Computed values

Task: estimate the HSE06, on r2SCAN's cells result for Ge3SiO8 [P3221].
Answer: volume deformation potential a_V of the HSE06 gap -1.90 eV and rate of change of the HSE06 band gap with pressure 45.8 meV per GPa

Q: What does DFT-HSE06 give for HfBaN2 [P4/nmm]?
A: The theoretical bandgap energy is 2.24 eV.
Measurements on it find a band gap of 2.17 eV (polycrystal, optical absorption edge).

Q: What does RPBE give for IrHo2Ge(001) surface [Amm2] (slab: large)?
A: The RPBE adsorption energy of OH is -1.40 eV, the RPBE adsorption energy of OOH is 1.99 eV and the ΔE_OH* − ΔE_OOH* calculated with RPBE is -3.387 eV.

Q: What does DFT-r2SCAN give for Cu6Ni5(112) surface [C2/m]?
A: The E_vac − E_F is 4.88 eV.

Task: estimate the DFT-r2SCAN result for HfP2 [Pnma].
Answer: average volume per atom 16.4 Å³/atom

Task: estimate the DFT-r2SCAN result for TiCu3O6(110) surface [C2/m].
Answer: ΔE_OH* (r2SCAN) 1.05 eV

Task: estimate the DFT-r2SCAN result for distrontium iridium tetroxide(110) surface [I4/mmm].
Answer: E_vac − E_F 4.38 eV

Q: What does PBE0 give for MnPb8Ge7F48 [P-1]?
A: The theoretical bandgap energy is 5.40 eV.

Task: estimate the DFT-r2SCAN result for HfCoGe2 [Pbam].
Answer: bulk modulus B 149 GPa

Q: What does DFT-r2SCAN give for the (010) surface of rubidium gadolinium bis(molybdate) [Pbcn]?
A: The IP is 5.74 eV.

Task: estimate the DFT-r2SCAN result for Tl3LiO2 [C2/m].
Answer: theoretical bandgap energy 1.12 eV

Task: estimate the r2SCAN+rVV10 result for CsMgI3 [P63/mmc].
Answer: average volume per atom 40.2 Å³/atom